Calculated properties

Mn5Ni6Si [Immm, orthorhombic]; MACE-MPA-0 (machine-learned potential) (remark: without LO-TO splitting); highest zone-center phonon 308 cm⁻¹
TiPt3Li2 [Cmmm]; DFT-PBEsol; formation energy -0.75 eV per atom
V2WO8 [Cmm2, orthorhombic], (001) in-plane biaxial strain of -0.5%; DFT-PBEsol; electron effective mass 0.73 electron masses
C12H4Cl4S4 [P2_1/c, monoclinic]; rVV10 (remark: doubtful); hole mass (harmonic mean over directions) 5.428 m_e
NiZnCl6 [R-3]; DFT-r2SCAN; formation energy -0.72 eV per atom
Pt2Pd3Si4 [P3m1, trigonal], external pressure of 10 GPa; DFT-HSE06; theoretical band gap 0.00 eV
W2RuCu [P4/mmm, tetragonal]; DFT-r2SCAN; volume 14.2 Å³ per atom
FeGa2Al6 [P-62m, hexagonal]; PET-OMat-S (machine-learned potential); formation energy -0.12 eV per atom
CeNF [R-3m, rhombohedral], lattice fixed to that of ThNF; SevenNet-0 (machine-learned potential); elastic constant C44 44.23 GPa; Poisson's ratio (Hill average) 0.192; longitudinal speed of sound in a polycrystal 3.689 km/s; transverse speed of sound in a polycrystal 2.277 km/s; elastic Debye temperature 297.9 K
BaNiGe2 [Cmcm, orthorhombic], lattice fixed to that of BaNiSn2; vdW-DF3-opt2; theoretical band gap 0.00 eV
In4GaB2P7 [Imm2, orthorhombic]; DFT-r2SCAN; volume 20.3 Å³ per atom
C6H2Br2N2O [P2_12_12_1, orthorhombic]; r²SCAN+D3(BJ); lattice constant a 4.075 Å; lattice constant b 6.593 Å; lattice constant c 27.15 Å; density 2.531 g/cm³; mean distance to the nearest neighbour 1.342 Å; vs experiment: a = 4.098, b = 6.553, c = 26.857 Å (200 K, diffraction, on the paper's own axes)
Ga4N3P [R3m, rhombohedral], external pressure of 6 GPa; DFT-r2SCAN; volume 12.9 Å³ per atom
In4NPAs2 [P-4m2, tetragonal]; DFT-PBEsol; volume 23.8 Å³ per atom
trirutile Fe2TeO6; HSEsol; largest spin moment on one atom 4.263 μB; vs experiment: ordered moment 4.35 μB (for Fe, 3 K, neutron powder diffraction)
epsilon-Fe2N-type W2C, (11-20) in-plane biaxial strain of +2%; MACE-MPA-0 (machine-learned potential); energy relative to the unstrained cell 15.79 meV/atom; mean in-plane stress, positive in tension 9.607 GPa
Cd2HgZnSe4 [Imm2]; DFT-HSE06; energy relative to the Amm2 order -1.136 meV/atom
Ga2Al2B3As7 [R3m, rhombohedral], external pressure of 15 GPa; DFT-r2SCAN; change in volume -12.03 %
MoPt2Se5Te [Cm]; r²SCANh; theoretical smallest direct gap 0.522 eV
C14H24Sn2 [C2/m, monoclinic]; rVV10 (remark: doubtful); hole mass (harmonic mean over directions) 2.542 m_e
SrIr3Al2 [P6/mmm, hexagonal], lattice fixed to that of SrIr3Ga2; DFT-PBEsol (remark: doubtful); density of states within about 0.2 eV of the Fermi level 0.492 states/eV per atom
C16H10HgN4O2 [P-1, triclinic], external pressure of 2 GPa; r²SCAN+D3(BJ); electron effective mass 0.74 electron masses
Sb2Se2Te [R-3m, rhombohedral], +2% strain along [0001], no Poisson relaxation; rVV10; energy relative to the unstrained cell 1.643 meV/atom; uniaxial stress, positive in tension 0.832 GPa
NiAs-type ZrTe [P63/mmc]; DFT (LDA) (remark: doubtful); mean Fermi velocity 3.292 10⁵ m/s